Computed values

According to r2SCAN+U shifted to the HSE06 gap, cubic rubidium cobalt trifluoride (Pm-3m) has a long-wavelength limit of the optical refractive index n∞ of 1.54, an ε_inf of 2.37, a real part of the complex refractive index at 589 nm of 1.55, a νd of 76, a photon energy hν at the 1 per micron onset of direct absorption of 6.24 eV and a calculated optical absorption onset relative to Eg of 1.13 eV. Experiment gives RbCoF3 (Pm-3m) a refractive index of 1.511 (at 589 nm) and an electronic permittivity of 2.18 (infrared reflectivity fit).
According to r2SCAN+rVV10 shifted to the HSE06 gap, monoclinic NaAgBr₄ (P2₁/c) has a long-wavelength limit of the optical refractive index n∞ of 2.74, an ε_inf of 7.48, a real part of the complex refractive index at 589 nm of 2.52, an optical anisotropy Δn in the long-wavelength limit of 0.563, a birefringence at 589 nm of 1.056 and a photon energy hν at the 1 per micron onset of direct absorption of 1.31 eV.
At the r2SCAN+rVV10 shifted to the HSE06 gap level, monoclinic C₃H₁₅Cl₃MnNO₃P (P2₁) shows a long-wavelength limit of the optical refractive index n∞ of 1.63, an ε_inf of 2.65, a real part of the complex refractive index at 589 nm of 1.64, an optical anisotropy Δn in the long-wavelength limit of 0.016, a birefringence at 589 nm of 0.016 and a νd of 58.
According to r2SCAN+rVV10 shifted to the HSE06 gap, monoclinic K₃PrTb₂Te₆ (C2/m) has a long-wavelength limit of the optical refractive index n∞ of 2.50, an ε_inf of 6.27, a real part of the complex refractive index at 589 nm of 2.82, an optical anisotropy Δn in the long-wavelength limit of 0.182, a birefringence at 589 nm of 0.336 and a photon energy hν at the 1 per micron onset of direct absorption of 2.74 eV.
At the r2SCAN shifted to the HSE06 gap level, tetragonal RbNa₂VO₄ (I-42m) shows a long-wavelength limit of the optical refractive index n∞ of 1.73, an ε_inf of 3.00, a real part of the complex refractive index at 589 nm of 1.77, an optical anisotropy Δn in the long-wavelength limit of 0.000, a birefringence at 589 nm of 0.000 and a νd of 32.
At the r2SCAN shifted to the HSE06 gap level, Sr6N3HCl2 (P-3m1) shows a long-wavelength limit of the optical refractive index n∞ of 2.10, an ε_inf of 4.40, a real part of the complex refractive index at 589 nm of 2.22, an optical anisotropy Δn in the long-wavelength limit of 0.024, a birefringence at 589 nm of 0.037 and a νd of 9.8.
At the r2SCAN+rVV10 shifted to the HSE06 gap level, triclinic C₂₄H₁₈CuN₂O₈ (P-1) shows a long-wavelength limit of the optical refractive index n∞ of 1.78, an ε_inf of 3.16, a real part of the complex refractive index at 589 nm of 1.85, an optical anisotropy Δn in the long-wavelength limit of 0.394, a birefringence at 589 nm of 0.463 and a photon energy hν at the 1 per micron onset of direct absorption of 2.52 eV.
At the r2SCAN shifted to the HSE06 gap level, KTP-type RbSnO(AsO₄) shows a long-wavelength limit of the optical refractive index n∞ of 1.70, an ε_inf of 2.90, a real part of the complex refractive index at 589 nm of 1.72, an optical anisotropy Δn in the long-wavelength limit of 0.002, a birefringence at 589 nm of 0.001 and a νd of 45.
According to r2SCAN+rVV10 shifted to the HSE06 gap, triclinic Li₂SrZrCl₈ (P-1) has a long-wavelength limit of the optical refractive index n∞ of 1.75, an ε_inf of 3.06, a real part of the complex refractive index at 589 nm of 1.78, an optical anisotropy Δn in the long-wavelength limit of 0.051, a birefringence at 589 nm of 0.060 and a νd of 29.
According to r2SCAN shifted to the HSE06 gap, orthorhombic barium bromate (Fdd2) has a long-wavelength limit of the optical refractive index n∞ of 1.74, an ε_inf of 3.03, a real part of the complex refractive index at 589 nm of 1.77, an optical anisotropy Δn in the long-wavelength limit of 0.093, a birefringence at 589 nm of 0.100 and a νd of 40.
According to r2SCAN+rVV10 shifted to the HSE06 gap, orthorhombic Fr₂NiPo₂ (Immm) has a long-wavelength limit of the optical refractive index n∞ of 2.73, an ε_inf of 7.45, a real part of the complex refractive index at 589 nm of 4.32, an optical anisotropy Δn in the long-wavelength limit of 0.786, a birefringence at 589 nm of 3.709 and a photon energy hν at the 1 per micron onset of direct absorption of 1.65 eV.
At the r2SCAN shifted to the HSE06 gap level, orthorhombic BaAl₄O₇ (Pnma) shows a long-wavelength limit of the optical refractive index n∞ of 1.64, an ε_inf of 2.69, a real part of the complex refractive index at 589 nm of 1.66, an optical anisotropy Δn in the long-wavelength limit of 0.002, a birefringence at 589 nm of 0.002 and a νd of 59.
At the r2SCAN shifted to the HSE06 gap level, tetragonal potassium peroxychromate (I-42m) shows a long-wavelength limit of the optical refractive index n∞ of 1.77, an ε_inf of 3.12, a real part of the complex refractive index at 589 nm of 1.81, an optical anisotropy Δn in the long-wavelength limit of 0.036, a birefringence at 589 nm of 0.032 and a νd of 25. As measured, it has a refractive index of 1.73 (powder, at 589 nm, along c, grain immersion in white light).
At the r2SCAN shifted to the HSE06 gap level, tetragonal calcium silicon nitride (I-42d) shows a long-wavelength limit of the optical refractive index n∞ of 2.09, an ε_inf of 4.35, a real part of the complex refractive index at 589 nm of 2.13, an optical anisotropy Δn in the long-wavelength limit of 0.026, a birefringence at 589 nm of 0.024 and a νd of 34.
According to r2SCAN+rVV10 shifted to the HSE06 gap, rhombohedral Na₃SnCl₆ (R3) has a long-wavelength limit of the optical refractive index n∞ of 1.86, an ε_inf of 3.46, a real part of the complex refractive index at 589 nm of 1.83, an optical anisotropy Δn in the long-wavelength limit of 0.098, a birefringence at 589 nm of 0.048 and a photon energy hν at the 1 per micron onset of direct absorption of 1.05 eV.
According to r2SCAN shifted to the HSE06 gap, orthorhombic GeSi (Pmma) has a long-wavelength limit of the optical refractive index n∞ of 3.53, an ε_inf of 12.5, a real part of the complex refractive index at 589 nm of 4.17, an optical anisotropy Δn in the long-wavelength limit of 0.005, a birefringence at 589 nm of 0.155 and a photon energy hν at the 1 per micron onset of direct absorption of 2.06 eV.
At the r2SCAN+U shifted to the HSE06 gap level, thortveitite-type dimanganese diphosphate shows a long-wavelength limit of the optical refractive index n∞ of 1.69, an ε_inf of 2.85, a real part of the complex refractive index at 589 nm of 1.70, an optical anisotropy Δn in the long-wavelength limit of 0.023, a birefringence at 589 nm of 0.024 and a νd of 67. When it is measured, the refractive index is 1.695 (at 589 nm).
According to r2SCAN+rVV10 shifted to the HSE06 gap, Sn(BF4)F (Cc) has a long-wavelength limit of the optical refractive index n∞ of 1.58, an ε_inf of 2.49, a real part of the complex refractive index at 589 nm of 1.60, an optical anisotropy Δn in the long-wavelength limit of 0.025, a birefringence at 589 nm of 0.029 and a νd of 36.
At the r2SCAN+U shifted to the HSE06 gap level, Sr2CeTaO6 (P21/c) shows a long-wavelength limit of the optical refractive index n∞ of 1.95, an ε_inf of 3.79, a real part of the complex refractive index at 589 nm of 1.98, an optical anisotropy Δn in the long-wavelength limit of 0.011, a birefringence at 589 nm of 0.011 and a νd of 36.
According to r2SCAN+rVV10 shifted to the HSE06 gap, triclinic C₁₆H₂₀Cl₂CuN₄O₁₀ (P-1) has a long-wavelength limit of the optical refractive index n∞ of 1.69, an ε_inf of 2.85, a real part of the complex refractive index at 589 nm of 1.71, an optical anisotropy Δn in the long-wavelength limit of 0.193, a birefringence at 589 nm of 0.209 and a νd of 37.
At the r2SCAN+rVV10 shifted to the HSE06 gap level, triclinic NaPuSn₂Br₈ (P-1) shows a long-wavelength limit of the optical refractive index n∞ of 1.97, an ε_inf of 3.89, a real part of the complex refractive index at 589 nm of 2.03, an optical anisotropy Δn in the long-wavelength limit of 0.033, a birefringence at 589 nm of 0.041 and a νd of 21.
At the r2SCAN+rVV10 shifted to the HSE06 gap level, monoclinic Tl₃PrDy₂Te₆ (C2/m) shows a long-wavelength limit of the optical refractive index n∞ of 3.01, an ε_inf of 9.09, a real part of the complex refractive index at 589 nm of 3.56, an optical anisotropy Δn in the long-wavelength limit of 0.045, a birefringence at 589 nm of 0.036 and a photon energy hν at the 1 per micron onset of direct absorption of 2.23 eV.
At the r2SCAN+U shifted to the HSE06 gap level, monoclinic Ac₂CuCoO₆ (C2/m) shows a long-wavelength limit of the optical refractive index n∞ of 2.83, an ε_inf of 8.00, a real part of the complex refractive index at 589 nm of 4.79, an optical anisotropy Δn in the long-wavelength limit of 0.178, a birefringence at 589 nm of 1.643 and a photon energy hν at the 1 per micron onset of direct absorption of 2.06 eV.
According to r2SCAN+rVV10 shifted to the HSE06 gap, Cs3Pr2ErTe6 (C2/m) has a long-wavelength limit of the optical refractive index n∞ of 2.47, an ε_inf of 6.12, a real part of the complex refractive index at 589 nm of 2.79, an optical anisotropy Δn in the long-wavelength limit of 0.129, a birefringence at 589 nm of 0.253 and a photon energy hν at the 1 per micron onset of direct absorption of 2.63 eV.
At the r2SCAN+U+rVV10 shifted to the HSE06 gap level, rhombohedral Ag₂MnSnCl₆ (R-3) shows a long-wavelength limit of the optical refractive index n∞ of 2.02, an ε_inf of 4.10, a real part of the complex refractive index at 589 nm of 2.10, an optical anisotropy Δn in the long-wavelength limit of 0.009, a birefringence at 589 nm of 0.013 and a νd of 19.
At the r2SCAN+rVV10 shifted to the HSE06 gap level, orthorhombic (NH₄)₂Mg₃(SO₄)₃(OH)₂·2H₂O (Cmc2₁) shows a long-wavelength limit of the optical refractive index n∞ of 1.56, an ε_inf of 2.44, a real part of the complex refractive index at 589 nm of 1.57, an optical anisotropy Δn in the long-wavelength limit of 0.006, a birefringence at 589 nm of 0.006 and a νd of 89.
According to r2SCAN+rVV10 shifted to the HSE06 gap, monoclinic PuBr₂Cl₅ (C2/m) has a long-wavelength limit of the optical refractive index n∞ of 2.16, an ε_inf of 4.68, a real part of the complex refractive index at 589 nm of 2.53, an optical anisotropy Δn in the long-wavelength limit of 0.185, a birefringence at 589 nm of 1.015 and a photon energy hν at the 1 per micron onset of direct absorption of 1.17 eV.
According to r2SCAN shifted to the HSE06 gap, orthorhombic CsCF₅ (Amm2) has a long-wavelength limit of the optical refractive index n∞ of 1.39, an ε_inf of 1.93, a real part of the complex refractive index at 589 nm of 1.39, an optical anisotropy Δn in the long-wavelength limit of 0.012, a birefringence at 589 nm of 0.013 and a νd of 92.
At the r2SCAN+rVV10 shifted to the HSE06 gap level, triclinic pyridine iodine monochloride (P-1) shows a long-wavelength limit of the optical refractive index n∞ of 1.86, an ε_inf of 3.47, a real part of the complex refractive index at 589 nm of 1.94, an optical anisotropy Δn in the long-wavelength limit of 0.389, a birefringence at 589 nm of 0.439 and a νd of 13.
According to r2SCAN shifted to the HSE06 gap, RbAcGeO4 (P21/m) has a long-wavelength limit of the optical refractive index n∞ of 1.71, an ε_inf of 2.92, a real part of the complex refractive index at 589 nm of 1.73, an optical anisotropy Δn in the long-wavelength limit of 0.048, a birefringence at 589 nm of 0.050 and a νd of 48.
At the r2SCAN+U+rVV10 shifted to the HSE06 gap level, cubic Cs₂KMoCl₆ (Fm-3m) shows a long-wavelength limit of the optical refractive index n∞ of 1.76, an ε_inf of 3.09, a real part of the complex refractive index at 589 nm of 1.79, a νd of 30, a photon energy hν at the 1 per micron onset of direct absorption of 4.40 eV and a calculated optical absorption onset relative to Eg of 0.75 eV.
According to r2SCAN shifted to the HSE06 gap, LiPuClF4 (C2/m) has a long-wavelength limit of the optical refractive index n∞ of 1.68, an ε_inf of 2.81, a real part of the complex refractive index at 589 nm of 1.73, an optical anisotropy Δn in the long-wavelength limit of 0.197, a birefringence at 589 nm of 0.260 and a νd of 12.